First-principles data

Q: What does PBEsol give for TiMo [Pm-3m, no. 221]?
A: The formation energy is -0.04 eV/atom.

Q: What does PBE give for Pb3S2Se [P-3m1, no. 164]?
A: The elastic constant C33 is 77.64 GPa, the elastic constant C44 is 43.87 GPa, the Poisson's ratio (Hill average) is 0.260, the longitudinal speed of sound in a polycrystal is 3.509 km/s, the transverse speed of sound in a polycrystal is 1.999 km/s and the elastic Debye temperature is 216.5 K.

Q: What does PBE+D3(BJ) give for Al8Te2Se5S [Pm] (+1.5% uniaxial strain along [100])?
A: The lattice constant a is 6.650 Å, the lattice constant b is 3.784 Å, the lattice constant c is 16.53 Å, the density is 3.585 g/cm³, the mean distance to the nearest neighbour is 2.466 Å and the shortest distance from Se to its first shell of neighbours is 2.448 Å.

Q: What does PBEsol give for CaSrNF [R3m, no. 160] (+1% biaxial strain in the (0001) plane)?
A: The theoretical smallest direct gap is 1.824 eV.

Q: What does PBE give for NdSn2Pb [P4/mmm]?
A: The volume is 28.1 Å³/atom.

Task: estimate the PET-OMat-S (machine-learned potential) result for MgCuZn2 [Fm-3m, no. 225] (remark: without LO-TO splitting).
Answer: highest zone-center phonon frequency 269 cm-1

Q: What does PBE give for YSc2InN4 [I4/mmm] (remark: doubtful: it includes the strain energy of another functional's geometry)?
A: The formation energy is -1.22 eV/atom.

Q: What does PBE give for Mn4Ni3Pd [Im-3m, no. 229] (at 8 GPa)?
A: The net magnetic moment is 0.00 μB/atom.

When SrHfO3 (Pnma) is measured, the band gap is 6.1 eV (film, spectroscopic ellipsometry).
Task: estimate the HSE06 result for cubic perovskite SrHfO3.
Answer: theoretical smallest direct gap 5.681 eV

Task: estimate the MACE-MPA-0 (machine-learned potential) result for TiMo2Al [Fm-3m].
Answer: formation energy -0.01 eV/atom

Task: estimate the LDA result for AlGaN2 [P3m1, no. 156] (-1.5% uniaxial strain along [1-100]).
Answer: hole mass (harmonic mean over directions) 0.589 m_e, energy relative to the unstrained cell 2.389 meV/atom and uniaxial stress, positive in tension -4.751 GPa

As measured, InP (P63mc) has a band gap of 1.42 eV (nanostructure, 300 K, photoluminescence).
Task: estimate the PBE result for wurtzite InP [P63mc, no. 186].
Answer: theoretical smallest direct gap 0.502 eV

Task: estimate the PBE+D3 result for a 2D form of Bi2S3 (+6% uniaxial strain along a shortest lattice vector).
Answer: mean electron effective mass 0.15 m_e

Task: estimate the GW (G0W0 from PBE) result for AlB3N4 [P-43m, no. 215].
Answer: theoretical smallest direct gap 5.121 eV

Q: What does r2SCAN give for TiMoRu2Si2 [Pmc21, no. 26]?
A: The theoretical band gap is 0.00 eV.

Task: estimate the PBEsol result for MnFePd3Ni3 [Amm2, no. 38] (+3% biaxial strain in the (001) plane, other dimensions held).
Answer: net magnetic moment 1.21 μB/atom

Task: estimate the r2SCAN result for Hf2GeSiO8 [C2/m, no. 12].
Answer: hole mass (harmonic mean over directions) 1.699 m_e

Q: What does PBE give for TlGaBi2 [P4/mmm, no. 123] (at 1.5 GPa)?
A: The lattice constant a is 4.790 Å, the lattice constant c is 4.983 Å, the density is 10.05 g/cm³, the mean distance to the nearest neighbour is 3.387 Å, the shortest distance from Tl to its first shell of neighbours is 3.387 Å and the longest distance from Tl to its first shell of neighbours is 3.456 Å.

Task: estimate the SevenNet-l3i5+D3(BJ) (machine-learned potential) result for BaCdOS [R3m, no. 160] (on the lattice of BaSrOS).
Answer: lowest optical phonon at the zone centre (negative if imaginary) -36.37 cm⁻¹

Q: What does PET-MAD-S 1.6 (machine-learned potential) give for HfTi3Si4 [P21/m, no. 11] (P21/m order with 30% unlike pairs)?
A: The volume is 15.4 Å³/atom.

Task: estimate the PBE result for Ba2MnHgS4 [P4/mmm, no. 123] (+3% shear strain between [100] and [001]).
Answer: mean distance to the nearest neighbour 2.581 Å, shortest distance from Hg to its first shell of neighbours 2.403 Å and longest distance from Hg to its first shell of neighbours 2.403 Å

Task: estimate the PBEsol result for FeCo2Te4 [C2/m, no. 12] (at 5 GPa).
Answer: volume 18.7 Å³/atom

Task: estimate the PET-OMat-S (machine-learned potential) result for W3MoGeSi7 [Amm2, no. 38] (-1.5% biaxial strain in the (010) plane).
Answer: volume 13.6 Å³/atom

Q: What does LDA give for tetradymite-type Sb2SeTe2 (+2% biaxial strain in the (0001) plane, other dimensions held)?
A: The lowest optical phonon at the zone centre (negative if imaginary) is 47.64 cm⁻¹.

Task: estimate the HSE06 result for RbCuPb2Cl6 [P4/mmm, no. 123].
Answer: theoretical smallest direct gap 2.652 eV

Q: What does r2SCAN give for CsNiP3O9 [P-6c2]?
A: The net magnetic moment is 0.14 μB/atom.

Task: estimate the PET-OMAD-S (machine-learned potential) result for InAlSe3 [P63/mmc, no. 194].
Answer: shear modulus (Hill average) 20.90 GPa, Young's modulus (Hill average) 56.74 GPa, elastic constant C11 89.19 GPa, elastic constant C12 71.42 GPa, elastic constant C13 37.94 GPa and elastic constant C33 124.4 GPa

Task: estimate the PBE result for SnGe3SeTe3 [Cm, no. 8] (-2% biaxial strain in the (001) plane).
Answer: energy relative to the unstrained cell 6.778 meV/atom and mean in-plane stress, positive in tension -1.914 GPa

Experiment gives SnO2 (P42/mnm) a volume of 11.97 Å³/atom (diffraction).
Q: What does PBEsol give for rutile SnO2 [P42/mnm]?
A: The volume is 12.2 Å³/atom.

Task: estimate the r2SCAN result for TiW4Ru5 [P4/mmm, no. 123].
Answer: density 14.53 g/cm³, mean distance to the nearest neighbour 2.690 Å, lattice constant a 2.871 Å, lattice constant c 17.87 Å and mean distance from the W site to its 14 nearest neighbours 2.899 Å

Task: estimate the GW (G0W0 from PBE) result for In2GaAlN4 [Pm, no. 6].
Answer: theoretical band gap 1.36 eV

Q: What does PBE give for Hf2S3O [P21, no. 4]?
A: The lattice constant a is 5.844 Å, the lattice constant b is 5.983 Å, the lattice constant c is 6.601 Å, the density is 6.782 g/cm³, the mean distance to the nearest neighbour is 2.299 Å and the β of the conventional cell is 95.47 °.